{"formula": "monoclinic NiMo2TiSi4", "sg": "Pm", "xc": "rev-vdW-DF2", "calculated band gap [eV]": 0.00}
{"formula": "trigonal ordered In0.5Al0.5N", "sg": "P3m1", "case": "-1% [0001] uniaxial strain", "xc": "GW (G0W0 from PBE)", "calculated smallest direct gap [eV]": 1.997, "experiment": "In0.5Al0.5N (alloy, wurtzite, P63mc): optical gap 2.56 eV (film, sputtered on sapphire, degenerate n-type 10^20-10^21 cm-3, Burstein-Moss shifted)"}
{"formula": "tetragonal ordered Ba0.5Sr0.5TiO3", "sg": "P4/mmm", "xc": "DFT-r2SCAN", "remark": "doubtful", "hole mass (harmonic mean over directions) [m_e]": 1.119}
{"formula": "tetragonal NbZr2AlO8", "sg": "I-4", "case": "-2% [001] uniaxial strain", "xc": "DFT-r2SCAN", "lattice constant a [Å]": 4.969, "lattice constant c [Å]": 10.24, "density [g/cm³]": 5.653, "mean distance to the nearest neighbour [Å]": 1.893, "shortest distance from Zr to its first shell of neighbours [Å]": 2.112, "longest distance from Zr to its first shell of neighbours [Å]": 2.296}
{"formula": "orthorhombic ordered Hf0.5Ti0.5O2", "sg": "Pmmn", "case": "pressurized to 4 GPa", "xc": "optB88-vdW", "mean electron effective mass [m_e]": 0.96}
{"formula": "orthorhombic ordered Hf0.25Zr0.75S2", "sg": "Amm2", "xc": "DFT-PBE", "mean electron effective mass [m_e]": 0.20}
{"formula": "trigonal AgRbCl2", "sg": "P-3m1", "xc": "DFT-PBEsol", "calculated smallest direct gap [eV]": 2.504}
{"formula": "FeB-type NiY", "case": "(001) biaxial strain, ε = +1.6%", "xc": "DFT-PBEsol", "calculated band gap [eV]": 0.00}
{"formula": "orthorhombic Sn2PbBaO6", "sg": "Pmm2", "case": "(100) biaxial strain, ε = +2%", "xc": "DFT-PBE", "volume [Å³/atom]": 14.9}
{"formula": "cubic Ni3CoSi8", "sg": "Pm-3m", "case": "biaxially strained by +1.6% in the (110) plane, cell otherwise fixed", "xc": "DFT-PBEsol", "density of states within about 0.4 eV of the Fermi level [states/eV per atom]": 0.191, "energy relative to the unstrained cell [meV/atom]": 7.594, "mean in-plane stress, positive in tension [GPa]": 5.875}
{"formula": "rhombohedral GaTiO3", "sg": "R3c", "xc": "DFT (LDA)", "net magnetic moment [μB/atom]": 0.20}
{"formula": "rhombohedral NiAgAsBr", "sg": "R3m", "case": "pressurized to 4.5 GPa", "xc": "DFT-PBE", "volume [Å³/atom]": 18.9}
{"formula": "tetragonal Au2Mn", "sg": "I4/mmm", "xc": "PET-OMat-S (machine-learned potential)", "volume [Å³/atom]": 16.9}
{"formula": "GaS", "case": "isolated sheet", "xc": "DFT-PBE", "mean electron effective mass [m_e]": 0.22}
{"formula": "ZnTe", "case": "(001) biaxial strain, ε = -0.8%", "xc": "GW (G0W0 from PBE)", "calculated smallest direct gap [eV]": 2.287, "experiment": "unstrained ZnTe (zincblende, F-43m): band gap 2.3 eV"}
{"formula": "EuPd2Ge2", "sg": "P4/nmm", "case": "+1.5% biaxial strain in the (110) plane, other dimensions held", "xc": "DFT-PBE", "mean distance to the nearest neighbour [Å]": 2.710, "shortest distance from Eu to its first shell of neighbours [Å]": 3.318, "longest distance from Eu to its first shell of neighbours [Å]": 3.438}
{"formula": "CsCl-type LiAg", "sg": "Pm-3m", "xc": "DFT-r2SCAN", "remark": "without LO-TO splitting", "highest zone-center phonon frequency [cm-1]": 326}
{"formula": "Mg2ZnS3", "sg": "P-3m1", "xc": "MACE-MPA-0+D3(BJ) (machine-learned potential)", "volume [Å³/atom]": 16.6}
{"formula": "tetragonal Sn5MgO6", "sg": "P4mm", "xc": "rev-vdW-DF2", "volume [Å³/atom]": 17.9}
{"formula": "monoclinic NiPdPt2Co2", "sg": "C2/m", "case": "(001) biaxial strain, ε = -1%", "xc": "WC", "net magnetic moment [μB/atom]": 0.93}
{"formula": "rhombohedral ordered AgTa0.5Nb0.5O3", "sg": "R3", "case": "(11-20) biaxial strain, ε = +2%", "xc": "PET-OMAD-S+D3(BJ) (machine-learned potential)", "volume [Å³/atom]": 12.0}
{"formula": "α-quartz SiO2", "xc": "DFT-r2SCAN", "remark": "doubtful: it includes the strain energy of another functional's geometry", "energy relative to the C2/c structure [meV/atom]": -9.43}
{"formula": "cubic LuI2", "sg": "Fm-3m", "xc": "DFT-r2SCAN", "density of states within about 0.2 eV of the Fermi level [states/eV per atom]": 0.795, "mean Fermi velocity [10⁵ m/s]": 4.179}
{"formula": "orthorhombic ordered Ba0.5Sr0.5ZrO3", "sg": "Amm2", "case": "+1% [001] uniaxial strain", "xc": "DFT-PBEsol", "energy relative to the unstrained cell [meV/atom]": 0.788, "uniaxial stress, positive in tension [GPa]": 1.917}
{"formula": "4H-Ge", "sg": "P6_3/mmc", "case": "(0001) biaxial strain, ε = -2.4%", "xc": "PET-OMat-S (machine-learned potential)", "energy relative to the unstrained cell [meV/atom]": 12.86, "mean in-plane stress, positive in tension [GPa]": -3.754}
{"formula": "trigonal Ge2Si", "sg": "P3m1", "case": "-1.5% [11-20] uniaxial strain", "xc": "PET-MAD-S 1.6 (machine-learned potential)", "energy relative to the unstrained cell [meV/atom]": 1.987, "uniaxial stress, positive in tension [GPa]": -1.889}
{"formula": "hexagonal ordered AuCuIn0.5Al0.5", "sg": "P-6m2", "xc": "DFT-PBEsol", "density of states at the Fermi level [states/eV per atom]": 0.195}
{"formula": "purple plague (Al2Au)", "case": "+1% [111] uniaxial strain", "xc": "DFT (LDA)", "volume [Å³/atom]": 17.7, "experiment": "unstrained Al2Au (Fm-3m): volume 18.00 Å³/atom (diffraction)"}
{"formula": "Hf3SSe5", "case": "isolated sheet", "xc": "DFT-PBE", "electron affinity [eV]": 4.95}
{"formula": "hexagonal GaInO3", "xc": "DFT-PBEsol", "remark": "without LO-TO splitting", "highest zone-center phonon frequency [cm-1]": 648}
{"formula": "tetragonal MnCuKN2", "sg": "P-4m2", "xc": "DFT-PBE", "density of states within about 0.2 eV of the Fermi level [states/eV per atom]": 0.375, "spin polarisation near the Fermi level [%]": 84.37, "largest spin moment on one atom [μB]": 3.278}
{"formula": "triclinic SnSiGeO6", "sg": "P1", "case": "(001) biaxial strain, ε = -1.5%", "xc": "rev-vdW-DF2", "calculated band gap [eV]": 3.04}